First-principles data

At the HSE06@PBE level, HgPbS2 (R3m, No. 160) (at 3 GPa) shows a computed Eg (direct) of 1.788 eV. According to GW (G0W0@PBE), Ge3Si5 (Pmm2) has a computed Eg (direct) of 0.986 eV. According to HSE06@PBE, ordered In0.5Ga0.5Se0.5Te0.5 (R3m, No. 160) has a computed Eg (direct) of 0.867 eV. According to GW (G0W0@PBE), PtS4Sn (P2/m, No. 10) (-2% biaxial strain in the (100) plane) has a computed Eg (direct) of 2.158 eV. According to SCAN, Ca3Cd3Sb4 (P-42m, No. 111) (at 6 GPa) has a computed Eg (direct) of 0.886 eV. When unstrained O2Si (P42/mnm) is measured, the optical gap is 8.75 eV (single crystal, 290 K, optical absorption threshold). According to HSE03, alpha-cristobalite O2Si (P41212, No. 92) (+1.5% biaxial strain in the (001) plane, other dimensions held) has a computed Eg (direct) of 7.019 eV. In the lab, unstrained Ge2SSe (alloy, Pnma) shows a smallest direct gap of 1.38 eV (polarised absorption and photoreflectance). At the GW (G0W0@PBE) level, Ge2SSe (P21/m) (+3.6% biaxial strain in the (001) plane) shows a computed Eg (direct) of 1.527 eV. Experiment gives unstrained PbS (rocksalt, Fm-3m) a smallest direct gap of 0.41 eV (300 K, direct). At the GW (G0W0@PBE) level, galena (PbS) (Fm-3m, No. 225) (+2% uniaxial strain along [110]) shows a computed Eg (direct) of 0.618 eV. According to HSE03, ordered PbHf0.5Ti0.5O3 (I4mm, No. 107) has a computed Eg (direct) of 3.661 eV. According to r2SCAN, ordered CdSe0.5Te0.5 (R3m, No. 160) has a computed Eg (direct) of 0.633 eV. According to GW (G0W0@PBE), Al2As2GaP (P3m1, No. 156) (+1.5% biaxial strain in the (0001) plane) has a computed Eg (direct) of 1.504 eV. According to HSE06@PBE, ordered AlSe0.75S0.25 (P3m1, No. 156) has a computed Eg (direct) of 3.070 eV. According to HSE06@PBE, HfSi3O8 (C2/m) (on the lattice of GeSi3O8) has a computed Eg (direct) of 5.728 eV. According to r2SCAN, ordered In0.25Ga0.25Al0.5N (P-42m, No. 111) has a computed Eg (direct) of 2.444 eV. At the PBEsol level, alpha-CsPbI3 (Pm-3m) (at 4 GPa) shows a computed Eg (direct) of 0.549 eV. At the PBE+D3(BJ) level, alpha-Br3CsPb shows a computed Eg (direct) of 1.491 eV. At the GW (G0W0@PBE) level, Al2Ga3InP6 (P-4m2, No. 115) (-3% biaxial strain in the (110) plane) shows a computed Eg (direct) of 1.743 eV. At the PBE0 level, AlAsBiGa (I212121, No. 24) (-2% biaxial strain in the (001) plane) shows a computed Eg (direct) of 1.335 eV. According to PBE0@PBE, an isolated sheet of GaTe (on the lattice of GaSe) has a computed Eg (direct) of 3.606 eV. Experiment gives O3Sb2 (Pccn) an optical gap of 3.3 eV (orthorhombic). At the HSE06@PBE level, orthorhombic O3Sb2 (Pccn, No. 56) shows a computed Eg (direct) of 2.800 eV. According to PBE, CaSrHf2O6 (P4/mmm) (at 5 GPa) has a computed Eg (direct) of 4.032 eV. According to PBE+D3, SnGe2SiO8 (Immm) (+1.5% uniaxial strain along [001]) has a computed Eg (direct) of 1.726 eV. According to PBEsol, Cd5S6Zn (C2/m, No. 12) has a computed Eg (direct) of 0.551 eV. According to PBE0@PBE, ordered Pb2ZnSe0.5Te2.5 (Pm, No. 6) (+0.5% uniaxial strain along [100]) has a computed Eg (direct) of 2.080 eV.